DFT results

Compound  Space group  System  Functional  Remark  Result  expt.
LuYAl2O6  #31  -  DFT-r2SCAN  -  ε_inf 3.83; lowest Γ-point optical vibrational wavenumber 105 1/cm; frequency of the highest optical mode at the Γ point (LO–TO splitting included) 762 1/cm  -
PrNi7  #12  -  DFT-r2SCAN  -  ΔH_f -0.10 eV atom⁻¹  -
Ti3Os2Cd2  #139  -  DFT-r2SCAN  -  cell volume per atom 16.8 Å³/atom  -
BaLa10Ru7Rh3Si8O  #38  -  DFT-r2SCAN  -  Wulff-averaged surface energy 0.66 J m⁻²; proportion of the equilibrium particle surface occupied by the dominant facet type 62 %; equilibrium morphology flatness 3.49; elongation ratio of the Wulff shape 1.04; sphericity of the Wulff shape 0.71; formation energy of a 5-nanometer particle -0.797 eV atom⁻¹  -
Be2Al6O11  #15  -  DFT-r2SCAN  -  calculated energy gap 6.77 eV  -
RbKHf6Ti9C12O6  #149  -  DFT-PBEsol  -  magnetic moment per atom 0.00 μ_B/atom  -
CsMg6Ti11Cd3ZnB30  #157  -  DFT-PBEsol  -  ΔH_f -0.70 eV atom⁻¹  -
Cu2BeZrTe4  #111  -  DFT-HSE06  -  ΔH_f -0.56 eV atom⁻¹  -
B13C3N12  #164  -  DFT-r2SCAN  -  mass density 2.17 g cm⁻³; decomposition energy (negative if stable) 38 meV/atom; cohesion energy 6.89 eV atom⁻¹  -
Ga3IrO6  #11  -  DFT-HSE06  -  calculated min. direct gap 2.11 eV  -
Ag7MnTiV7O8F32  #1  -  DFT-r2SCAN  -  cell volume per atom 13.1 Å³/atom  -
LiYMgSe3  #12  -  r2SCAN+rVV10  -  mass density 4.50 g cm⁻³; decomposition energy (negative if stable) 13 meV/atom; cohesion energy 4.44 eV atom⁻¹  -
La2CuGaO6  R-3  -  DFT-r2SCAN  -  highest magnetic moment on any atom 0.99 μB; saturation magnetization 0.00 T; energetic preference for ferromagnetism over the lowest-lying alternative ordering -48 meV per magnetic atom  -
SrPdCu  Imma  -  r2SCAN+rVV10  -  bulk modulus B 79 GPa  -
InSeCl  P21/c  (20-1) surface  r2SCAN+rVV10  -  specific surface energy 0.21 J m⁻²  -
LiCuAl2Te4  #82  (110) facet  r2SCAN+rVV10  -  specific surface energy 0.50 J m⁻²  -
NiV2F12  #4  -  r2SCAN+U+rVV10  the magnetic order is undecided  magnetic moment per atom 0.13 μ_B/atom  -
Zr15SbO7N17  P1  -  DFT-r2SCAN  -  magnetic moment per atom 0.00 μ_B/atom  -
PtMoO4  #15  -  r2SCAN+U  -  ΔH_f -1.38 eV atom⁻¹  -
GaAsO4  I41md  -  DFT-r2SCAN  -  calculated energy gap 1.17 eV  -
ScNiPt6  #225  (331) facet  DFT-r2SCAN  -  specific surface energy 1.91 J m⁻²  -
Zr2PS2  R-3m  -  r2SCAN+rVV10  -  ΔH_f -1.68 eV atom⁻¹  -
Li3Au  #225  -  DFT-r2SCAN  -  cell volume per atom 15.3 Å³/atom  volume = 15.64 Å³/atom (diffraction)
Fe4SnSb3  #38  -  a learned potential, on a structure that the potential relaxed and DFT didn't  -  V_MLIP (MLIP-relaxed geometry, not DFT-relaxed) 19.79 Å³/atom; E_f (MLIP energy and geometry, not DFT-relaxed) 0.086 eV atom⁻¹; MLIP energy above competing phases (MLIP-relaxed structure, no DFT relaxation) 124 meV/atom  -
Sr23SiO24  #8  -  DFT-r2SCAN  -  calculated energy gap 1.61 eV  -
ZnW2N4  #31  -  DFT-r2SCAN  -  cell volume per atom 11.1 Å³/atom  -
PbLu6Bi9Te24  #160  (0001) facet  RPBE  -  E_ads of CO (RPBE) -0.01 eV  -
Na3Ba4AgTe4F4  #111  -  r2SCAN+rVV10  -  bulk modulus B 39 GPa  -
GaAlSe3  #160  -  r2SCAN+rVV10  -  rigidity modulus 25 GPa; Young modulus 62 GPa  -
HoNi6Pt24Pb  P4/mmm  -  DFT-r2SCAN  -  decomposition energy (negative if stable) 53 meV/atom; DOS at the Fermi level 0.89 per eV per atom  -
IrSbS  #31  -  r2SCAN+rVV10  -  bulk modulus B 149 GPa  -
2H-CuAlO2  P63/mmc  (10-10) surface  DFT-r2SCAN  -  ionization potential (IP) 4.81 eV  -